Calculated properties

[GGA-PBEsol] K₂CdHgCl₆ (P4/mmm), P = 3 GPa: volume = 26.1 Å³/atom
[GGA-PBE] TlTi₅Se₈ (C2/m), P = 1 GPa: volume = 21.2 Å³/atom [experimental value: TlTi5Se8 (C2/m) at ambient pressure: volume 21.22 Å³/atom (diffraction)]
[DFT-LDA] CuAu-ordered InGaSb₂: volume = 30.3 Å³/atom
[PBEsol+D3(BJ)] Te-I, -1% uniaxial deformation along [11̄00]: volume = 30.8 Å³/atom [experimental value: unstrained Te (P3121): volume 33.99 Å³/atom (diffraction)]
[GGA-PBE] awaruite (Ni₃Fe), biaxially strained by -4.5% in the (001) plane: volume = 10.6 Å³/atom [experimental value: unstrained Ni3Fe (Pm-3m): volume 11.14 Å³/atom (diffraction)]
[GGA-PBE] ZrMoN₂ (R3̄m): volume = 11.1 Å³/atom
[GGA-PBE] SrRuO₃ (P4/mmm): volume = 12.5 Å³/atom [experimental value: SrRuO3 (Pnma): volume 12.08 Å³/atom (diffraction)]
[AM05] NaCl-type YSb: volume = 28.7 Å³/atom [experimental value: volume 29.28 Å³/atom (diffraction)]